DFT results

spinel zinc gallium oxide in Fd-3m
functional: RS-DDH
computed lowest direct band-gap energy E_dir: 5.146 eV

AlBNP in C2/m
functional: revM06
computed lowest direct band-gap energy E_dir: 3.809 eV

GaIn5As6 in P3m1, using the In5GaP6 cell parameters
functional: HSE06+D3(BJ)
computed lowest direct band-gap energy E_dir: 0.808 eV

HgZnMg2SSe3 in Pm, under 4 GPa pressure
functional: r2SCAN
computed lowest direct band-gap energy E_dir: 1.488 eV

SrNiO3 (strontium nickelate) in P63mc, under biaxial strain of -1.5% in the (11-20) plane
functional: SCAN0
computed lowest direct band-gap energy E_dir: 4.233 eV

Al5As4Sb in I-4
functional: HSE06
computed lowest direct band-gap energy E_dir: 2.400 eV
direction-averaged hole mass m_h (harmonic mean): 0.248 m_e

In2Ga3P4As in Cm, at 2 GPa
functional: vdW-DF-cx
computed lowest direct band-gap energy E_dir: 1.043 eV

C24H15AsF6O8S8 in P-1
functional: HSE06+D3(BJ)
computed lowest direct band-gap energy E_dir: 0.268 eV

ZnCdMg4S6 in P2/m, under 4 GPa pressure
functional: DD-RSH-CAM
computed lowest direct band-gap energy E_dir: 3.360 eV

WSSe in Pm, uniaxial strain ∥ [001]: +2.25%
functional: HSE06@PBE
computed lowest direct band-gap energy E_dir: 1.721 eV
expt.: WSSe (alloy, P63/mmc): optical gap 1.77 eV (1 layer, micro-photoluminescence peak)

In2O6BrCl in R3m
functional: HSE06
computed lowest direct band-gap energy E_dir: 4.456 eV
Voigt–Reuss–Hill shear modulus: 4.81 GPa
E_Hill: 12.58 GPa
elastic stiffness coefficient c11: 29.32 GPa
elastic stiffness coefficient c12: 14.31 GPa
elastic stiffness coefficient c13: 6.17 GPa

C16H4F10N4 in P-1, under 2 GPa pressure
functional: r2SCAN+D3(BJ)
computed lowest direct band-gap energy E_dir: 2.204 eV

Cs4CdZnGe2 in C2/m
functional: r2SCANh
computed lowest direct band-gap energy E_dir: 0.984 eV

C4H12I4N2 in P-1
functional: HSE06+D3
computed lowest direct band-gap energy E_dir: 2.912 eV
direction-averaged hole mass m_h (harmonic mean): 1.353 m_e

TaLaCa2O6 in R-3
functional: mBJ
computed lowest direct band-gap energy E_dir: 5.162 eV

Ba6SSe3Te2 in C2/m
functional: vdW-DF3-opt1
computed lowest direct band-gap energy E_dir: 1.714 eV